[r²SCAN] Sr2CdZnO2S2 (P3m1): volume = 20 Å³/atom
[PBEsol] Fe2PdNi5 (Pbam), +1% biaxial strain in the (001) plane: D(E) averaged from about 0.4 eV below to about 0.4 eV above EF = 0.886 states/eV per atom, degree of spin polarisation around EF = -63.33 %, maximum site-projected spin moment = 2.928 Bohr magnetons, E(ε) − E(0) = 1.580 meV/atom, ⟨σ∥⟩ (tension positive) = 2.418 GPa
[rVV10] C10H8I2N2Pt (C2/c), external pressure of 0.5 GPa (remark: doubtful): conduction-band effective mass = 2.61 m0
[HISS] Magnéli phase Ti9O17, (010) in-plane biaxial strain of -2%: D(E) averaged from about 0.4 eV below to about 0.4 eV above EF = 0.276 states/eV per atom
[HSE06+D3] C2H6Zn (P2_1/c), external pressure of 3 GPa: conduction-band effective mass = 1.63 m0
[r²SCAN] Ag4NiIn3 (P2/m): shortest Ag–neighbor distance in the first coordination shell = 2.858 angstrom, distance from Ag to its farthest first-shell neighbor = 3.865 angstrom
[PBEsol] hexagonal tantalum diboride: K0 = 320 GPa; vs measured: bulk modulus = 336.3 GPa (AlB2-type hexagonal, powder, equation of state from high-pressure X-ray diffraction)
[PBEsol0] Hg5Se4Te (R3m) (remark: doubtful: the k-mesh, or the interpolation on it, may be too coarse): computed band gap = 0.3 eV